compound  symmetry  case  measured  theory  result
orthorhombic GeSiO₄  #65  N_O (next to 2 Ge and 1 Si), 1 in 16  -  GGA-PBEsol  lattice constant a 6.083 Å; b 6.156 Å; c 2.788 Å; doped-site bond distance d_avg, averaged over the 3 nearest neighbours 1.856 Å; ΔV/V (per-atom volumes) 0.977 %
ThCr2Si2-type BaPd2As2  I4/mmm  -  a = 4.489, c = 10.322 Å (ThCr2Si2-type tetragonal, single crystal, 300 K, powder X-ray diffraction)  GGA-PBEsol  lattice constant a 4.459 Å; c 10.41 Å
tetragonal ZnCd₂MgTe₄  #82  Bi_Te, 6.25% Bi  -  GGA-PBEsol  lattice constant a 6.366 Å; c 12.84 Å; doped-site bond distance d_avg, averaged over the 4 nearest neighbours 2.812 Å; ΔV/V (per-atom volumes) 0.630 %
rock salt LaSb  -  Ba_La, 1 in 16  -  GGA-PBEsol  lattice constant a 6.481 Å; doped-site bond distance d_avg, averaged over the 6 nearest neighbours 3.336 Å; ΔV/V (per-atom volumes) 1.375 %
orthorhombic CuCoSi₂  #26  -  -  GGA-PBEsol  lattice constant a 3.375 Å; b 5.647 Å; c 5.144 Å; volumetric mass density 6.051 g/cm3; avg. NN distance rNN 2.283 Å; smallest interatomic separation 2.247 Å
CdI2-type MgI₂  -  -  a = 4.14, c = 6.9 Å (CdI2 type)  r2SCAN+D3(BJ)  lattice constant a 4.150 Å; c 6.899 Å
rhombohedral GaTlZnO₄  #160  Fe_Zn, 1 in 4  -  GGA-PBEsol  lattice constant a 3.401 Å; c 25.93 Å; doped-site bond distance d_avg, averaged over the 4 nearest neighbours 1.945 Å; ΔV/V (per-atom volumes) 0.802 %
tetragonal HfCo₂Si₂  #139  -  -  GGA-PBE  lattice constant a 3.735 Å; c 9.639 Å; volumetric mass density 8.706 g/cm3; avg. NN distance rNN 2.373 Å; smallest interatomic separation 2.244 Å
CuAu-I AlGaAs₂  -  Si_As, 1 in 16  -  DFT-LDA  lattice constant a 3.974 Å; c 5.612 Å; doped-site bond distance d_avg, averaged over the 4 nearest neighbours 2.384 Å; ΔV/V (per-atom volumes) -0.006 %
orthorhombic AlNi₂As  #26  -  -  GGA-PBEsol  lattice constant a 3.563 Å; b 5.569 Å; c 5.251 Å; volumetric mass density 6.990 g/cm3; avg. NN distance rNN 2.337 Å; smallest interatomic separation 2.296 Å
InSb  -  -  a = 6.45 Å  r²SCAN  lattice constant a 6.557 Å
trigonal Sc₂Ge₂S₅  #164  Mg_Sc, 1 in 8  -  rev-vdW-DF2  lattice constant a 3.754 Å; c 15.22 Å; doped-site bond distance d_avg, averaged over the 6 nearest neighbours 2.723 Å; ΔV/V (per-atom volumes) -0.153 %